Calculated properties

r²SCAN gives GaSi2 (Cmmm, orthorhombic) a cell volume per atom of 20 Å³/atom.
r2SCAN+rVV10 predicts that Ta37Si13 (Cmm2, orthorhombic) (non-spin-polarized) has a cell volume per atom of 16 Å³/atom.
r²SCAN gives ScRhCu2 (P3, trigonal) a cell volume per atom of 14 Å³/atom.
r2SCAN+rVV10 gives BiSc3Te6 (R3m, rhombohedral) a cell volume per atom of 31 Å³/atom.
HSE06+D3 gives FeReF7 (C2/c, monoclinic) a cell volume per atom of 16 Å³/atom.
r2SCAN+rVV10 gives SiTe3 (R3, rhombohedral) a cell volume per atom of 34 Å³/atom.
r2SCAN+U predicts that titania (P-31m, trigonal) (non-spin-polarized) has a cell volume per atom of 10 Å³/atom. In experiments on TiO2 (P42/mnm), the volume is 10.40 Å³/atom (diffraction).
r²SCAN gives ordered Hf0.5Zr1.5C (P-6m2, hexagonal) a cell volume per atom of 17 Å³/atom.
r2SCAN+rVV10 predicts that Ga3P4 (C2, monoclinic) has a cell volume per atom of 20 Å³/atom.
r²SCAN predicts that LiScCr2Si2 (P4mm, tetragonal) has a cell volume per atom of 17 Å³/atom.
r²SCAN gives Mn3TiN3 (P4/nmm, tetragonal) a cell volume per atom of 10 Å³/atom.
r²SCAN gives Ru3Ge2 (P2_1/m, monoclinic) a cell volume per atom of 14 Å³/atom.
r²SCAN predicts that PtCdIn2 (Cmcm, orthorhombic) has a cell volume per atom of 24 Å³/atom.
r²SCAN gives Zn2HfO4 (Pnnm, orthorhombic) a cell volume per atom of 12 Å³/atom.
r2SCAN+rVV10 gives Ni3AgAs3 (P3m1, trigonal) a cell volume per atom of 15 Å³/atom.
r2SCAN+rVV10 gives Zn3NiS5 (Cm, monoclinic) a cell volume per atom of 18 Å³/atom.
r²SCAN gives GaGe14Bi (F-43m, cubic) a cell volume per atom of 24 Å³/atom.
r2SCAN+rVV10 gives Zn3Sn3P4 (P1, triclinic) a cell volume per atom of 23 Å³/atom.
LAK gives disodium acetylide (Immm, orthorhombic) a cell volume per atom of 17 Å³/atom. In experiments on it, the volume is 18.05 Å³/atom (diffraction).
r2SCAN+U gives Ti2RuO6 (P2_1/c, monoclinic) a cell volume per atom of 11 Å³/atom.
r²SCAN gives bismuth orthovanadate (P-43m, cubic) a cell volume per atom of 17 Å³/atom. Experimentally, BiVO4 (Pbcn) has a volume of 13.46 Å³/atom (diffraction).
r²SCAN gives HfSi2N4 (P21) a cell volume per atom of 12 Å³/atom.
r2SCAN+rVV10 predicts that MgCr2As2 (P4_2/nmc, tetragonal) has a cell volume per atom of 21 Å³/atom.
r²SCAN predicts that Ga2SiN3 (Imm2, orthorhombic) has a cell volume per atom of 12 Å³/atom.